## LaB₂O₄Br in P1̄
AM05 results
formation energy per atom: -2.69 eV per atom

## IrZr₂ in I4/mcm
r2SCAN results
V/N: 20.4 A^3/atom

## polar orthorhombic zirconia
PBE results
lattice parameter a: 5.324 Å
cell length b: 5.102 Å
cell parameter along the c axis: 5.130 Å
experiment: a = 5.26, b = 5.068, c = 5.077 Å (diffraction, on the paper's own axes)

## GaAlWO6 in P-421m, (100) surface, 9.2 Å film
PBE0@PBE results
electron affinity: 5.22 eV

## Pt₃TeSe₅ in P3m1, Sb_Se center (site 2 of 5), sublattice concentration 1/20
rev-vdW-DF2 results
electronic DOS in a window of about ±0.4 eV centered on the Fermi energy: 0.304 states/eV per atom

## SnPb₆GeI₁₆, two-dimensional structure
PBE+D3 results
remark: doubtful: it includes the strain energy of another functional's geometry
formation energy per atom: -0.80 eV per atom

## FeNi in P6̄m2, (112̄0) surface, 7.4 Å thin film
PBEsol results
remark: doubtful
spin polarisation in the vicinity of the Fermi level: -68.34 %

## LaVN2F2 in Imma, (110) surface, 8.0 Å film
PBEsol results
electron affinity: 3.97 eV